First-principles data

ZrTiWN₃ (#156) by MACE-MPA-0 (machine-learned potential) → lowest zone-center optical phonon frequency (negative if imaginary) 68.45 1/cm
cristobalite-type aluminium orthophosphate (#82) by GGA-PBE → lowest zone-center optical phonon frequency (negative if imaginary) 111.0 1/cm, average ε_∞ 2.134, zero-frequency electronic refractive index (directional average) 1.461, birefringence (n_e − n_o) 0.003; vs measured: AlPO4 (P3221): electronic permittivity 2.32 (in the basal plane, optical value quoted from Weber's handbook); AlPO4 (berlinite, P3121): refractive index 1.524 (at 589 nm)
ordered Ge₀.₇₅Sn₀.₂₅ (#156) by GGA-PBEsol → lowest zone-center optical phonon frequency (negative if imaginary) 40.69 1/cm
Ge₄SSeTe₂ (#10) by PET-OMat-S (machine-learned potential) → lowest zone-center optical phonon frequency (negative if imaginary) -118.9 1/cm
ScGa3O6 (Cm) by GGA-PBE → lowest zone-center optical phonon frequency (negative if imaginary) 84.97 1/cm
Li₂SrGa₂ (#139), +1% biaxial strain in the (001) plane by PET-OMat-S (machine-learned potential) → lowest zone-center optical phonon frequency (negative if imaginary) 70.57 1/cm
boron nitride (BN) (#187) by r2SCAN+rVV10 → lowest zone-center optical phonon frequency (negative if imaginary) 47.28 1/cm
ScBiFe₂O₆ (#123) by PET-OMat-S (machine-learned potential) → lowest zone-center optical phonon frequency (negative if imaginary) -321.1 1/cm